How well do first-principles methods describe Li3SbO4 (P2/c)?

Volume: experiment: 9.49 Å³/atom (293 K, diffraction) | calculated: GGA-PBEsol 9.471 Å³/atom; r2SCAN+rVV10 9.31 Å³/atom; SevenNet-l3i5 (machine-learned potential) 9.855 Å³/atom; GGA-PBE 9.81 Å³/atom; HSE 9.422 Å³/atom; the RPA on the volume (on PBEsol's orbitals) 9.43 Å³/atom; LDA 9.32 Å³/atom; r2SCANh 9.33 Å³/atom; r²SCAN 9.42 Å³/atom